Simulation summary

Ga2B4As3Sb3 [P3m1]; rMGGAC; hole effective mass (harmonic mean over directions) 0.239 m0
LaYV2O8 [I-4m2]; PET-OMAD-S (machine-learned potential); shear modulus (VRH average) 43.46 GPa; Hill Young's modulus E_H 115.7 GPa; highest Gamma-point phonon wavenumber of the calculated cell 874.2 cm⁻¹; E_mix (ref. LaVO4 and YVO4, both I41/amd) 18.83 meV/atom; Poisson's ratio (Hill) 0.331; longitudinal wave velocity of the polycrystalline aggregate 6.209 km/s
ordered Sr0.75Ca0.25O [Pm-3m], +1% strain applied along the [001] axis; DFT (PBEsol); mean atomic volume 16 Å3/atom
SnGe [R-3m]; GFN1-xTB (tight binding); mean atomic volume 29 Å3/atom
Ba3Pd3Zn3GaSi2 [Cm]; hybrid DFT (HSE06); electronic density of states near the Fermi level (within about 0.4 eV) 0.408 states/eV per atom
ordered EuMgSi0.5Ge0.5 [Pmc2_1]; DFT (r2SCAN); mean atomic volume 24 Å3/atom
rutile tin dioxide, strained +3.6% in shear between [001] and [110]; hybrid DFT (HSE06); calculated minimum direct band gap 2.913 eV; strain energy E_s 4.932 meV/atom; shearing stress 3.654 GPa [observed: unstrained SnO2 (rutile, P42/mnm): band gap 3.8 eV (powder, UV-vis-NIR diffuse reflectance)]
ordered PbHg2Se1.5S1.5 [P1]; GW (G0W0@HSE06); calculated energy gap 2.2 eV
potassium hexafluororuthenate(V) [P312]; DFT (PBEsol); net magnetization 0.4 μ_B/atom
NbTi2C2N [P3m1], on the lattice of HfTi2C2N; DFT (r2SCAN); c-axis resistivity scaling figure of merit (ρ_0λ) 18.31 10⁻¹⁶ Ω m²
RbVTe3 [C222_1]; DFT (PBEsol); enthalpy of formation -0.5 eV/atom
ordered AlAs0.5Sb0.5 [P3m1], external pressure of 1 GPa; M06-2X; calculated minimum direct band gap 3.032 eV